Computed values

Compound, Space group, Theory, Theoretical energy gap [eV], experiment
KCuZnS2, I-4m2, DFT-HSE06, 2.49, -
SrIn2As2, P63/mmc, DFT-r2SCAN, 0.00, -
Li3SbO4, C2/c, DFT-HSE06, 4.96, -
Mg₃SeO₆, No. 148, DFT-HSE06, 4.61, -
Ga₂Ru₂MnGe₂, No. 80, DFT-r2SCAN, 0.00, -
HgSe, No. 62, DFT-HSE06, 1.60, HgSe (F-43m): band gap 0.0 eV (zero-gap material)
AlScTlF₇, No. 6, DFT-HSE06, 5.41, -
Hf2BSe, P63/mmc, DFT-PBE, 0.00, -
normal spinel Mg2TiO4, Fd-3m, DD-r²SCANH, 7.86, -
PdLi₂Si₂, No. 166, DFT-HSE06, 0.00, -
AlPbO₃, No. 146, DFT-HSE06, 0.57, -
FeLi₂NaAs₂, No. 122, DFT-r2SCAN, 0.72, -
MgSr₂Si₂O₇, No. 14, DFT-HSE06, 6.28, "MgSr2Si2O7 (P-421m): optical gap 7.0 eV (roughly, between 10 K and room temperature, from the excitation spectra of Eu²⁺)"
PbRhThLi, No. 216, DFT-HSE06, 1.05, -
SrCaO2, Fd-3m, DFT-HSE06, 4.83, -
TiFeGdO₅, No. 55, r²SCAN+U, 2.18, -